Formula, Symmetry, Case, experiment, Theory, Result
CNNa3O, "R3m, no. 160", -, -, DFT-r2SCAN, E_form -0.82 eV atom⁻¹
As2La, "P21/c, no. 14", -, "As2La (high-temperature As2La type (above 750 C), C2/c): density = 6.389 g/cm³ (B2/b setting, gamma = 135.16 deg, X-ray diffraction)", DFT-r2SCAN, density 6.28 g/cm³; energy relative to competing phases -12 meV per atom; cohesive energy 4.46 eV atom⁻¹
NaNiPd2O4, P42/mmc, -, -, DFT-r2SCAN, E_form -1.00 eV atom⁻¹
Al3CdZr3, "P-6m2, no. 187", -, -, DFT-r2SCAN, magnetic moment per atom 0.19 Bohr magnetons per atom
BeK2SnTe4, "I-42m, no. 121", -, -, DFT-HSE06, computed bandgap energy 1.45 eV
Ba2Rh4As3P, P4mm, -, -, DFT-r2SCAN, cell volume per atom 21.0 Å³ per atom
filled skutterudite Fe4NdSb12, -, -, -, DFT-r2SCAN, density 7.86 g/cm³; energy relative to competing phases 62 meV per atom; total density of states (TDOS) at EF 0.21 per eV per atom
HfIr2Si, "Cmcm, no. 63", -, -, DFT-r2SCAN, density 16.03 g/cm³; cohesive energy 7.32 eV atom⁻¹; total density of states (TDOS) at EF 0.57 per eV per atom
InLiRuZr, "F-43m, no. 216", -, -, DFT-r2SCAN, E_form -0.34 eV atom⁻¹
B4CoFe2Mn, "Imm2, no. 44", -, -, DFT-r2SCAN, E_form -0.29 eV atom⁻¹
O4Te10Th3Y3, "Amm2, no. 38", treated as non-magnetic, -, r2SCAN+rVV10, cell volume per atom 24.7 Å³ per atom
Ba2Co4O7, "Imm2, no. 44", -, -, r2SCAN+U, E_form -1.70 eV atom⁻¹
CrNiRh, "P4mm, no. 99", -, -, DFT-r2SCAN, cell volume per atom 12.5 Å³ per atom
Ir3LaSi2, "Imma, no. 74", treated as non-magnetic, -, DFT-r2SCAN, shear modulus 109 GPa; Young's modulus of elasticity 279 GPa
Br2Pb2Te, "P-3m1, no. 164", -, -, r2SCAN+rVV10, cell volume per atom 34.8 Å³ per atom
orthorhombic LaO3Sc, "Pnma, no. 62", -, volume = 13.31 Å³/atom (diffraction), DFT-r2SCAN, cell volume per atom 13.3 Å³ per atom
CsF4Y, "Cmcm, no. 63", -, -, DFT-r2SCAN, cell volume per atom 22.0 Å³ per atom
F6K2RbRh, "R3, no. 146", -, -, DFT-r2SCAN, density 3.67 g/cm³; cohesive energy 3.94 eV atom⁻¹
Au3CsS2, "P-3m1, no. 164", -, -, G0W0 with spin-orbit coupling, computed bandgap energy 2.97 eV
F2OPd2, "I41/amd, no. 141", -, -, DFT-r2SCAN, cell volume per atom 18.8 Å³ per atom
BeCO3, "P3121, no. 152", -, -, r2SCAN+rVV10, shear modulus 72 GPa; Young's modulus of elasticity 174 GPa
HgK6S4, "P63mc, no. 186", -, -, HSEsol, computed lowest direct bandgap 2.66 eV; computed band gap including spin-orbit coupling 2.64 eV; density 2.90 g/cm³; energy relative to competing phases -29 meV per atom
Cl6CuLi2Lu, "P-31c, no. 163", -, -, DFT-r2SCAN, density 3.67 g/cm³; energy relative to competing phases 44 meV per atom; cohesive energy 3.84 eV atom⁻¹
BEr2Ir6, "Cm, no. 8", -, -, DFT-PBE, shear modulus 79 GPa; Young's modulus of elasticity 211 GPa